Formula & Space group & Case & Functional & Remark & Result & experimental value \\
\hline
B11 TiAu & P4/nmm & Mg substituting for Au, 1 in 16 & optB88-vdW & - & average DOS within approximately ±0.4 eV of the Fermi level 0.632 states/eV per atom & - \\
wurtzite-kesterite copper zinc silicon sulfide & - & Pb-on-Cu substitution (Pb_Cu) (site 2 of 2), on 1 of 8 sublattice sites & r2SCAN+SOC & - & calculated largest spacing between adjacent energy levels near the Fermi level 1.206 eV; calculated electronic gap between occupied and empty levels 0.000 eV & undoped Cu2ZnSiS4 (orthorhombic, wurtzite-derived, Pmn21): band gap = 3.04 eV \\
MgRhCuSn & F-43m & In substituting for Sn, 7.69% In & DFT-PBEsol & - & average DOS within approximately ±0.4 eV of the Fermi level 0.416 states/eV per atom & - \\
PtAu11Zn4 & R3m, #160 & - & DFT (LDA) & doubtful & average DOS within approximately ±0.4 eV of the Fermi level 0.349 states/eV per atom & - \\
TiIrCoSi & F-43m & - & r2SCAN+SOC & not the ground state & maximum spin magnetic moment on a single atom 1.648 Bohr magnetons; largest magnitude of the atomic orbital moment μ_L 0.017 Bohr magnetons & - \\
Lu4ZrTi3O14 & R-3m & - & DFT-r2SCAN & - & formation enthalpy -3.67 eV per atom & - \\
CsRbNa4AsP & C2, #5 & - & SevenNet-0 (machine-learned potential) & doubtful: it relaxed to a cell whose proportions differ from the given one's by over 8% & bulk modulus 13 GPa & - \\
potassium iodate (KIO3) & R3, #146 & neutral O vacancy defect (Vac_O) (site 3 of 4), pure-element reservoirs, 40-atom supercell & DFT-HSE06 & doubtful: it includes the strain energy of another functional's geometry & ΔE_f 1.63 eV & - \\
Mg2Ir3Zn3 & Amm2 & - & DFT-HSE06 & doubtful: it includes the strain energy of another functional's geometry & formation enthalpy -0.32 eV per atom & - \\
SrScSn & - & (100) film, approximately 7 Å thick, indexed in the unit cell of the ordered structure & DFT-HSE06 & - & calculated band gap E_g 0.00 eV & - \\
LaY2AlO6 & Pmn2_1, #31 & Lu-on-La substitution (Lu_La), on 1 of 4 sublattice sites & DFT-r2SCAN & - & substitutional energy -0.39 eV & - \\
KInTe2 & I-42d, #122 & - & DFT-HSE06 & - & mean atomic volume 41.5 Å³ per atom & KInTe2 (I4/mcm): volume = 33.78 Å³/atom (296 K, diffraction) \\
MgHf2Ir3 & P4/mmm, #123 & (101) surface plane, 6.0 Å thick layer & r2SCAN+SOC & doubtful: it includes the strain energy of another functional's geometry & surface energy per unit area 2.42 J m-2 & - \\
V2Pd5 & C2/c, #15 & (110) surface plane, 8.7 Å thick layer & HISS & - & average DOS within approximately ±0.2 eV of the Fermi level 0.264 states/eV per atom; near-E_F spin polarization 8.11 %; maximum spin magnetic moment on a single atom 2.486 Bohr magnetons & - \\
InGa3PAs3 & Amm2, #38 & Al-on-Ga substitution (Al_Ga) (next to 2 As and 2 P), on 1 of 12 sublattice sites & DFT-r2SCAN & - & a-axis length 4.044 Å; b lattice parameter 8.106 Å; length of lattice vector c 11.47 Å; mean distance between the dopant and its 4 nearest neighbours 2.465 Å; per-atom volume change ΔV/V_0 0.013 % & - \\
cesium hydride (CsH) & P6_3/mmc, #194 & (10-10) surface plane, 7.4 Å thick layer & DFT-HSE06 & - & calculated band gap E_g 2.39 eV & CsH (Fm-3m): band gap = 4.4 eV (at zero pressure) \\